compound & symmetry & case & experiment & method & remark & result \\
\hline
rutile PbO2 & - & -0.75% uniaxial strain along [100] & unstrained PbO2 (P42/mnm): volume = 13.88 Å³/atom (diffraction) & LDA & - & volume 14 Å³ per atom \\
ordered BeSn0.5Si0.5As2 & I-4 & -0.8% biaxial strain in the (110) plane & - & evGW0@r2SCAN & - & calculated smallest direct gap 1.562 eV \\
HfTaB4 & P6/mmm & - & - & PET-OMAD-S (machine-learned potential) & - & shear modulus (Hill average) 197.8 GPa; Young's modulus (Hill average) 467.4 GPa; elastic constant C11 535.8 GPa; elastic constant C12 74.45 GPa; elastic constant C13 162.7 GPa; elastic constant C33 345.9 GPa \\
NaHSe & P2_1/m & - & - & PBEsol & - & static dielectric constant 9 \\
Ba4P2O & Cmce & - & - & PET-MAD-S 1.6 (machine-learned potential) & - & volume 32 Å³ per atom \\
AlBAs2 & P-4m2 & - & - & r2SCAN & - & calculated smallest direct gap 1.029 eV \\
TiSSe & Pmn2_1 & - & - & r2SCAN+D3(BJ) & - & calculated band gap 0.0 eV \\
ordered Si0.5Sn0.5 & P6_3mc & -1.5% biaxial strain in the (0001) plane, other dimensions held & - & HSE06 & without LO-TO splitting & highest zone-center phonon 369 cm⁻¹ \\
BaSrHf2O6 & R3 & - & - & r2SCAN+D3(BJ)-ATM & - & static dielectric constant 13 \\
BeCdZn2S4 & R3m & -3% biaxial strain in the (0001) plane & - & r2SCAN & without LO-TO splitting & highest zone-center phonon 609 cm⁻¹ \\
Cd2ZnSeS2 & Cmc2_1 & - & - & r2SCAN+D4 & doubtful: it includes the strain energy of another functional's geometry & formation energy -0.8 eV per atom \\
V4CP2N & P-3m1 & - & - & r2SCAN & - & lattice constant a 3.061 Å; lattice constant c 10.81 Å; density 5.522 g/cm³; mean distance to the nearest neighbour 2.143 Å \\
Co2Zn2Ge & P-3m1 & -2.4% uniaxial strain along [11-20], other dimensions held & - & PBEsol & - & density of states within about 0.2 eV of the Fermi level 0.615 states/eV per atom; energy relative to the unstrained cell 6.322 meV/atom; uniaxial stress, positive in tension -6.492 GPa \\
Ag2CdSnTe3Se & Cm & - & - & r2SCAN & - & mean distance from the Ag site to its 4 nearest neighbours 2.748 Å \\
Bi2CrAlO6 & R3 & - & - & BLYP & - & magnetic moment 0.3 μB per atom \\
TaCuAl & P-62m & - & - & vdW-DF-cx & - & density of states within about 0.2 eV of the Fermi level 0.534 states/eV per atom \\
RbBrF2 & P6_3/mmc & - & - & r2SCAN & - & volume 27 Å³ per atom \\
3C-SiC & F-43m & +4.5% biaxial strain in the (111) plane & unstrained SiC (3C, F-43m): smallest direct gap = 6.0 eV (298 K) & LAK & - & calculated smallest direct gap 5.097 eV \\
Mg2PbGePAs3 & P1 & on the lattice of Mg2SnPbPAs3 & - & HSE06 & - & calculated smallest direct gap 0.843 eV \\
Ba2Ca2P2O & I4/mmm & on the lattice of Ba2Sr2P2O & - & PBEsol & - & calculated band gap 0.6 eV \\
ordered LuW0.5Mo0.5 & P4mm & - & - & PBEsol+DMFT & - & largest lasting moment of a d shell in the paramagnet 0.057 μB; largest instantaneous moment of a d shell 1.734 μB; mass enhancement of the quasiparticles 1.026 \\
ZrPd3 & I4/mmm & - & - & r2SCAN & - & phonon-limited resistivity at 300 K 10 μΩ cm \\
Sc2TiRu3Si3 & Amm2 & - & - & r2SCAN & - & lattice constant a 3.381 Å; lattice constant b 11.68 Å; lattice constant c 6.794 Å; density 6.501 g/cm³; mean distance to the nearest neighbour 2.514 Å \\
ordered Cs0.5Na0.5ZnP & P-3m1 & - & - & PET-OMat-S (machine-learned potential) & without LO-TO splitting & highest zone-center phonon 307 cm⁻¹ \\
Ag2CdSiSeTe3 & Cm & - & - & SevenNet-l3i5 (machine-learned potential) & - & lowest optical phonon at the zone centre (negative if imaginary) 24.39 cm⁻¹ \\
CdHe2TiF6 & Fm-3m & - & - & PBEsol & - & volume 14 Å³ per atom \\
PtCu4 & I4/m & - & - & EAM (force field) & - & volume 12 Å³ per atom \\
PbMg2SeTe2 & Cm & - & - & HISS & - & calculated band gap 2.1 eV \\
NaLi4NBr2 & R-3m & - & - & PBE0-1/3 & - & volume 16 Å³ per atom \\
SrCaY2Au4Zn4 & C2/m & - & - & PBEsol & - & bulk modulus 67 GPa \\
GeSb2Se2Te2 & R-3m & -1% biaxial strain in the (10-10) plane & - & LDA & - & calculated band gap 0.0 eV \\
CaMo2O4 & I4_1/amd & - & - & WC & - & magnetic moment 0.0 μB per atom \\